PET-OMat-S (machine-learned potential) gives AgCuNi2 [Amm2] a lowest optical phonon frequency at Γ (imaginary shown as negative) of 73.89 cm⁻¹.

LDA gives Fe2WB3 [Amm2] a net magnetization of 0.39 μ_B/atom.

r²SCAN gives AlW2Ti2C3 [P3m1] (uniaxial strain ε = -2% along [0001]) an atomic volume of 11.8 Å3/atom.

SevenNet-l3i5 (machine-learned potential) predicts that Mg2KRbF6 [P4/mmm] (remark: without LO-TO splitting) has a highest phonon wavenumber at q = 0 (without LO–TO splitting) of 426 cm⁻¹.

GGA-PBE gives a two-dimensional (2D) nanosheet of germanium(II) selenide a mean 2D Young's modulus of 34.74 N/m.

r²SCAN predicts that vanadyl molybdate [P4/n] (+1.2% [001]/[110] shear strain) has a computed bandgap of 0.65 eV. Measurements on unstrained VMoO5 (P4/n) find a band gap of 1.6 eV (photoacoustic spectroscopy).

revPBE gives a two-dimensional (2D) nanosheet of ReSSe a N(E) within ~0.2 eV of EF of 0.544 states/eV per atom.

GGA-PBE predicts that FeGaO3 [R32] (+2.4% (11-20) biaxial strain, out-of-plane dimension fixed) (remark: not the ground state) has a maximum atom-resolved spin moment of 4.031 μB, a total energy per atom referenced to zero strain of 14.23 meV/atom and a half-trace of the in-plane stress tensor (compression negative) of 8.967 GPa. In experiments on unstrained FeGaO3 (Pna21), the ordered moment is 3.9 μB (for Fe, Fe1 site).

GGA-PBE predicts that RuCoAl2 [Fm-3m] has an avg. Fermi velocity vF of 4.778 10⁵ m/s, an orientationally averaged unscreened plasma frequency of 5.597 eV and an orientationally averaged ρλ figure of merit of 10.24 10⁻¹⁶ Ω m².

HSE06@PBE gives GeSi2O6 [C2] a computed bandgap of 6.30 eV.

GGA-PBE gives zinc blende gallium monoarsenide an atomic volume of 23.7 Å3/atom. In the lab, it shows a volume of 22.59 Å³/atom (diffraction).

GGA-PBE predicts that Ga2S2Se [Imm2] ((100)-plane biaxial strain: +2.4%) has a longest Ga bond length in the first coordination shell of 2.386 angstrom and a strain perpendicular to the (100) plane of -0.370 %.

PET-MAD-S 1.6 (machine-learned potential) gives TiWCSi [R3m] (remark: without LO-TO splitting) a highest phonon wavenumber at q = 0 (without LO–TO splitting) of 650 cm⁻¹.

MACE-MPA-0 (machine-learned potential) predicts that BaTeO4 [F-43m] (remark: without LO-TO splitting) has a highest phonon wavenumber at q = 0 (without LO–TO splitting) of 790 cm⁻¹.

MACE-MPA-0 (machine-learned potential) predicts that Bi2InScO6 [R3] has a bulk elastic modulus of 84 GPa.

GGA-PBE predicts that TaSiC2 [P3m1] ((0001)-plane biaxial strain: +0.5%) has a strain perpendicular to the (0001) plane of -0.287 %.